Simulation summary

Crystal & Symmetry & System & Theory & Volume per atom [Å^3/atom] & lab value \\
\hline
zinc-blende Si$_{0.5}$Ge$_{0.5}$ & - & - & LDA & 20.6 & - \\
HgSb$_3$ & Pm$\bar{3}$m, No. 221 & - & SCAN & 26.5 & - \\
ordered AlP$_{0.5}$As$_{0.5}$ & Cm, No. 8 & - & PBEsol & 21.7 & - \\
ordered Zr$_{0.5}$Ti$_{0.5}$Si & Pmm2, No. 25 & at p = 15 GPa & LDA & 14.1 & - \\
CrCoP & Pnma, No. 62 & - & PBEsol & 10.7 & - \\
Mo$_2$CrN$_3$ & Cmc2$_1$, No. 36 & - & MACE-MPA-0 (machine-learned potential) & 9.5 & - \\
Ga$_5$AlN$_3$Sb$_3$ & P3m1, No. 156 & - & PBE & 19.8 & - \\
hcp Ag & P6$_3$/mmc, No. 194 & -1.5% (0001) biaxial strain & PBE+D3(BJ) & 16.7 & unstrained Ag (P63/mmc): volume = 17.81 Å³/atom (diffraction) \\
ordered Zr$_{0.5}$Ti$_{0.5}$Se$_2$ & R$\bar{3}$m, No. 166 & - & PBEsol & 20.1 & Zr0.5Ti0.5Se2 (P2/m): volume = 23.13 Å³/atom (diffraction) \\
WMo$_4$As$_4$P & Cm, No. 8 & - & PBEsol & 15.5 & - \\
γ-GaSe & R3m & -1% biaxial strain in the (0001) plane & PBE+D3 & 24.9 & unstrained GaSe (P63/mmc): volume = 24.24 Å³/atom (diffraction) \\
Er$_4$Ni$_9$In$_{13}$ & P$\bar{6}$m2, No. 187 & - & PBE & 19.5 & - \\
FePt & R$\bar{3}$m, No. 166 & - & r2SCAN & 14.0 & FePt (P4/mmm): volume = 13.80 Å³/atom (diffraction) \\
Hf$_2$Ni$_2$Sn & P4/mbm, No. 127 & -1% [001] uniaxial strain & SevenNet-0 (machine-learned potential) & 16.9 & - \\
Cd2STe & P-4m2 & - & LDA+U & 28.3 & - \\
Al2Ga2NAs3 & Pm & - & PET-OMAD-S (machine-learned potential) & 19.3 & - \\
CsW$_2$O$_6$ & Fd$\bar{3}$m, No. 227 & +1% (001) biaxial strain & PET-OMat-S (machine-learned potential) & 16.4 & - \\
Tm$_2$Ni$_3$Si$_5$ & Ibam, No. 72 & - & PBE & 14.8 & - \\
GeBi$_2$Sb$_2$Se$_7$ & P$\bar{3}$m1, No. 164 & - & LDA & 25.2 & - \\
half-Heusler LuPtBi & F$\bar{4}$3m, No. 216 & - & PBE & 24.9 & - \\
Hf$_3$Si$_3$N$_8$ & Imm2, No. 44 & at p = 8 GPa & LDA & 10.5 & - \\
TaRuCu$_2$ & P4/mmm, No. 123 & - & PBE & 14.0 & - \\
wurtzite CdS & P63mc & - & PET-MAD-S 1.6 (machine-learned potential) & 25.4 & volume = 25.12 Å³/atom (diffraction) \\
Sr$_2$HfTiO$_6$ & Amm2, No. 38 & - & SevenNet-0 (machine-learned potential) & 13.5 & - \\